Simulation summary

r2SCAN gives wurtzite ZnTe (space group P63mc) (+1.5% biaxial strain in the (11-20) plane) a V/N of 29.2 A^3/atom. Experiment gives unstrained ZnTe (P63mc) a volume of 27.59 Å³/atom (diffraction). r2SCAN predicts that K4PdP2 (space group R-3m) has a V/N of 33.9 A^3/atom. PET-OMat-S (machine-learned potential) predicts that Pb4SnSe2Te3 (space group Imm2) has a V/N of 32.8 A^3/atom. r2SCAN gives 2H-InAs a V/N of 28.5 A^3/atom. When InAs (F-43m) is measured, the volume is 27.79 Å³/atom (diffraction). r2SCAN gives CaCo2As2 (space group I4/mmm) a V/N of 16.2 A^3/atom. r2SCAN predicts that HfPdAgAl (space group F-43m) has a V/N of 16.9 A^3/atom. PBEsol predicts that In3GaBi4 (space group R-3m) has a V/N of 28.7 A^3/atom. PBEsol gives MgZrS2 (space group P63/mmc) a V/N of 17.3 A^3/atom. r2SCAN gives InN (space group F-43m) (P = 15 GPa) a V/N of 14.3 A^3/atom. In the lab, InN (P63mc) at ambient pressure shows a volume of 15.39 Å³/atom (diffraction). rVV10 predicts that GeBr4 (space group I-42m) (P = 4.5 GPa) has a V/N of 26.9 A^3/atom. Measurements on GeBr4 (P21/c) at ambient pressure find a volume of 34.68 Å³/atom (93 K, diffraction). r2SCAN predicts that BaSrNb4O12 (space group P2/m) has a V/N of 13.6 A^3/atom. r2SCAN predicts that CsRuO3 (space group R-3m) has a V/N of 17.2 A^3/atom. PET-OMat-S (machine-learned potential) gives Pb2CoNbO6 (space group Fm-3m) a V/N of 12.5 A^3/atom. r2SCAN gives Sn3Ge7C2 (space group Cm) a V/N of 20.9 A^3/atom. vdW-DF3-opt2 gives CaZn2As2 (space group P4/nmm) a V/N of 20.4 A^3/atom. In experiments on CaZn2As2 (P-3m1), the volume is 21.03 Å³/atom (diffraction). PBEsol gives Ca4Ir2TiPtN4 (space group Fmmm) a V/N of 15.9 A^3/atom.